Computed values

hybrid DFT (HSE06) gives NaUSb2S6 (space group R3) a theoretical E_g^dir of 2.10 eV.
hybrid DFT (HSE06) gives Rb2CuTaS4 (space group Fddd) a theoretical E_g^dir of 3.59 eV, a theoretical E_g (with SOC) of 3.40 eV and a theoretical lowest direct bandgap including spin-orbit interaction of 3.58 eV.
hybrid DFT (HSE06) gives Sr4PSe2Br (space group P2/m) a theoretical E_g^dir of 1.54 eV and a theoretical E_g (with SOC) of 1.53 eV.
r2SCAN+rVV10 gives Ca2PbCdCl8 (space group P2/m) a theoretical E_g^dir of 4.56 eV and a theoretical E_g (with SOC) of 3.73 eV.
hybrid DFT (HSE06) gives RbYCuBr6 (space group P1) a theoretical E_g^dir of 2.25 eV.
hybrid DFT (HSE06) predicts that BiVO4 (space group Pbcn) has a theoretical E_g^dir of 3.73 eV, a theoretical E_g (with SOC) of 3.49 eV and a theoretical lowest direct bandgap including spin-orbit interaction of 3.49 eV.
hybrid DFT (HSE06) gives C2H13B11KNO (space group C2/m) a theoretical E_g^dir of 6.08 eV and a theoretical E_g (with SOC) of 6.08 eV.
DFT (r2SCAN) gives Na2PbO3 (space group C2/m) a theoretical E_g^dir of 1.87 eV and a theoretical E_g (with SOC) of 1.78 eV.
hybrid DFT (HSE06) predicts that C10H8N6O7 (space group P-1) has a theoretical E_g^dir of 2.95 eV and a theoretical E_g (with SOC) of 2.71 eV.
hybrid DFT (HSE06) predicts that Ba3ZnNp2O9 (space group P-3m1) has a theoretical E_g^dir of 2.69 eV.
hybrid DFT (HSE06) gives RbIBr2 (space group P63/mmc) a theoretical E_g^dir of 2.95 eV, a theoretical E_g (with SOC) of 2.69 eV and a theoretical lowest direct bandgap including spin-orbit interaction of 2.69 eV.
hybrid DFT (HSE06) gives CoOF3 (space group C2/m) a theoretical E_g^dir of 2.82 eV.
hybrid DFT (HSE06) gives SrHfO3 (space group R-3) a theoretical E_g^dir of 6.25 eV, a theoretical E_g (with SOC) of 6.17 eV and a theoretical lowest direct bandgap including spin-orbit interaction of 6.24 eV. In experiments on SrHfO3 (Pnma), the band gap is 6.1 eV (film, spectroscopic ellipsometry). In experiments on SrHfO3 (cubic perovskite, Pm-3m), the band gap is 6.1 eV.
hybrid DFT (HSE06) gives Mg2AlCr3S8 (space group R-3m) a theoretical E_g^dir of 3.14 eV.
hybrid DFT (HSE06) gives CsAgF3 (space group I4/mmm) a theoretical E_g^dir of 1.31 eV.
hybrid DFT (HSE06) gives CsThTe2Br (space group P21/m) a theoretical E_g^dir of 2.38 eV, a theoretical E_g (with SOC) of 2.08 eV and a theoretical lowest direct bandgap including spin-orbit interaction of 2.10 eV.
r2SCAN+U predicts that Ca5Mn8O13 (space group R3m) has a theoretical E_g^dir of 2.30 eV.
hybrid DFT (HSE06) gives SrMo2(PO4)3 (space group P-1) a theoretical E_g^dir of 1.50 eV.
hybrid DFT (HSE06) predicts that Ta2CoRhSn2 (space group Pm) has a theoretical E_g^dir of 1.39 eV, a theoretical E_g (with SOC) of 1.19 eV and a theoretical lowest direct bandgap including spin-orbit interaction of 1.31 eV.
hybrid DFT (HSE06) gives MgVTeO6 (space group P-31c) a theoretical E_g^dir of 2.90 eV and a theoretical E_g (with SOC) of 2.71 eV.
hybrid DFT (HSE06) predicts that Hg7InS6Cl5 (space group P-1) has a theoretical E_g^dir of 2.53 eV, a theoretical E_g (with SOC) of 2.51 eV and a theoretical lowest direct bandgap including spin-orbit interaction of 2.54 eV. When Hg7InS6Cl5 (triclinic) is measured, the band gap is 2.54 eV.
GW (G0W0 from r2SCAN) gives SbPO4 (space group P21/m) a theoretical E_g^dir of 7.02 eV, a quasi-particle pole strength at the valence band top of 0.81, a quasi-particle pole strength at the conduction band bottom of 0.84, a theoretical E_g (with SOC) of 6.59 eV and a theoretical lowest direct bandgap including spin-orbit interaction of 6.96 eV.
hybrid DFT (HSE06) predicts that Mg2PaNpO8 (space group Cmmm) has a theoretical E_g^dir of 2.28 eV, a theoretical E_g (with SOC) of 2.01 eV and a theoretical lowest direct bandgap including spin-orbit interaction of 2.03 eV.
hybrid DFT (HSE06) gives CsTlTiCl6 (space group P312) a theoretical E_g^dir of 3.00 eV, a theoretical E_g (with SOC) of 2.90 eV and a theoretical lowest direct bandgap including spin-orbit interaction of 2.96 eV.